According to DFT-PBEsol, Fe$_7$Co [Im-3m, #229] ((001) plane strained biaxially by +2%, remaining dimensions unchanged) has a D(E) averaged from about 0.2 eV below to about 0.2 eV above E$_F$ of 0.780 states/eV per atom, a near-E$_F$ spin polarization of 27.29 %, a largest single-site spin moment (m$_{max}$) of 2.412 μB, an energy difference ΔE with respect to the unstrained lattice of 11.28 meV atom⁻¹ and an average of the two in-plane principal stresses (tension taken as positive) of 8.244 GPa. According to HSE06@PBE, GeSi$_5$ [P3m1, #156] has a calculated energy band gap of 1.11 eV. According to hybrid DFT (HSE06), YAlSi$_2$O$_7$ [C2/m, #12] has a calculated energy band gap of 6.32 eV. According to PW91, GeCSi$_2$O$_8$ [C2, #5] has a calculated energy band gap of 4.14 eV. At the DFT (r2SCAN) level, Al3Ge2 [P4/mbm] shows a ΔH$_f$ of 0.25 eV atom⁻¹. According to DFT-PBEsol, MnFePd$_3$Co$_3$ [P2/m, #10] has a ρ of 10.05 g cm⁻³, a ⟨d$_{NN}$⟩ of 2.556 angstrom, a lattice constant a of 5.216 angstrom, a unit cell dimension b of 3.667 angstrom, a cell length c of 5.241 angstrom and a β (conventional cell) of 91.26 degrees. According to DFT (r2SCAN), Rb$_2$Fe$_3$GeF$_{12}$ [C2/m, #12] has a magnetization M of 0.22 Bohr magnetons per atom. At the DFT-PBEsol level, ordered In$_{0.75}$Ga$_{0.25}$N [P3m1, #156] shows a relative energy vs. the P2/m polymorph of -235.0 meV atom⁻¹. At the hybrid DFT (HSE06) level, ZrSe2 [P-3m1] (remark: doubtful: the step to a band edge, which was taken from another method's bands, may not hold here) shows a calculated energy band gap of 0.62 eV. Measurements on it find a band gap of 1.18 eV. At the MACE-MPA-0 (machine-learned potential) level, RhCoAl$_2$ [P4/mmm, #123] shows a volume of 12.7 Å3/atom. At the DFT-PBEsol level, Fe$_3$Si [Fm-3m, #225] shows a ΔH$_f$ of -0.39 eV atom⁻¹. Experimentally, it has a formation enthalpy of -0.2439 eV/atom. At the PBE+SOC level, cubic Mg$_2$Sn (strained +3% in shear between [001] and [110]) shows a D(E) averaged from about 0.2 eV below to about 0.2 eV above E$_F$ of 0.102 states/eV per atom.